optB86b-vdW run on TaS2 (R-3m) finished: cell volume per atom = 19.7 Å3/atom [experiment: TaS2 (Fmm2): volume 35.06 Å³/atom (diffraction)]